First-principles data

We ran PET-MAD-S 1.6+D3(BJ) (machine-learned potential) on NaInO2 (space group R-3m) (at 10 GPa) and found that its volume per atom is 11.2 A^3/atom.
We ran PET-MAD-S 1.6+D3(BJ) (machine-learned potential) on a 2D sheet of MoWS4 and found that its frequency of the lowest Γ-point optical mode (negative values denote imaginary frequencies) is 144.1 cm^-1.
As measured, Si (P63/mmc) has a band gap of 1.2 eV (4-layer polytype, optical transmission). We ran GW (G0W0@PBE) on 2H-elemental silicon and found that its theoretical band gap Eg is 1.02 eV.
When In3GaP4 (space group No. 160) (-1.5% strain applied along the [0001] axis) is calculated with DFT (LDA), the harmonic mean of the directional hole effective masses is 0.209 m0.
We ran PBE+D3(BJ) on ScAl2B3N6 (space group No. 38) and found that its mass density is 3.212 g/cc, its ⟨dNN⟩ is 1.621 Å, its unit cell dimension a is 4.988 Å, its b-axis lattice constant is 2.820 Å, its c-axis length is 15.83 Å and its mean Sc-site bond distance (CN = 3) is 1.916 Å.
When Ag3Cu3Bi2 (space group Pmm2) is calculated with DFT-PBE, the unit cell dimension a is 4.462 Å, the b-axis lattice constant is 5.807 Å, the c-axis length is 5.922 Å, the mass density is 10.09 g/cc, the ⟨dNN⟩ is 2.741 Å and the minimum first-shell distance around Ag is 2.701 Å.
Measurements on HfSiO4 (I41/amd) find a formation enthalpy of -2050 kJ/mol (powder, 298 K, drop solution calorimetry). When hafnium orthosilicate (HfSiO4) (space group No. 115) is calculated with DFT-PBE, the formation energy is -2.59 eV/atom.
When Cd4Pb2S5Te (space group No. 156) is calculated with DFT-PBE (remark: without LO-TO splitting), the highest-frequency Γ mode without LO–TO splitting is 271 cm^-1.
When ZnAl6SiN8 (space group No. 6) (under biaxial strain of +1.5% in the (010) plane) is calculated with DFT-PBE, the maximum first-shell bond length around zinc is 2.091 Å and the strain along the (010) plane normal is -0.873 %.
As measured, unstrained Cu (Fm-3m) has a volume of 11.58 Å³/atom (diffraction). When hcp Cu (space group P63/mmc) (+1.2% biaxial strain in the (11-20) plane) is calculated with ADP (force field), the volume per atom is 11.9 A^3/atom.
When HfZrTi2O8 (space group No. 6) is calculated with WC, the electron band mass is 1.56 m0.
When BaCaTi2O6 (space group No. 121) is calculated with DFT-PBE (remark: doubtful), the harmonic mean of the directional hole effective masses is 1.238 m0.
When anhydrous lithium hydroxide (LiOH) (space group No. 160) (-3% strain applied along the [0001] axis) is calculated with HSE03, the theoretical band gap Eg is 6.48 eV.
When 4H-carborundum (-1% strain applied along the [0001] axis) is calculated with GFN1-xTB (tight binding), the E_strained − E_unstrained is 1.520 meV per atom and the uniaxial stress σ (positive in tension) is -4.344 GPa.
We ran DFT-PBE on Pb4Ge3Sn (space group R3m) and found that its volume per atom is 35.1 A^3/atom.
We ran vdW-DF-cx on TaWCrC (space group No. 164) (+2.4% strain applied along the [0001] axis) and found that its density of electronic states g(E) within roughly 0.2 eV on either side of the Fermi level is 0.856 states/eV per atom.
We ran Stillinger-Weber (force field) on Cd3Hg2Te5 (space group No. 160) (at 0.5 GPa) and found that its volume per atom is 33.5 A^3/atom.
We ran DFT-PBEsol on spinel CdY2Se4 (space group Fd-3m) (+1.5% shear strain between [110] and [001]) and found that its harmonic mean of the directional hole effective masses is 0.325 m0, its E_strained − E_unstrained is 0.463 meV per atom and its shearing stress is 0.351 GPa.
We ran DFT (LDA) on HfZr2TiSi4 (space group No. 25) (at 4 GPa) and found that its maximum first-shell bond length around titanium is 3.270 Å and its relative change in volume ΔV/V0 is -2.918 %.
We ran PET-MAD-S 1.6 (machine-learned potential) on Rb5AgSe3 (space group P-62m) and found that its formation energy is -1.00 eV/atom.
We ran rigid-ion Morse (force field) on SrFe2TiO6 (space group No. 146) and found that its volume per atom is 11.4 A^3/atom.
We ran SevenNet-0 (machine-learned potential) on La2CuS4 (space group I4/mmm) and found that its formation energy is -1.57 eV/atom.
When a sheet of MoTe2 is calculated with DFT (LDA) (remark: without LO-TO splitting), the highest-frequency Γ mode without LO–TO splitting is 299 cm^-1.
We ran PBE+D3(BJ) on AuIn (space group No. 166) (remark: doubtful: it includes the strain energy of another functional's geometry) and found that its ΔE (vs. Cm phase) is -51.79 meV per atom.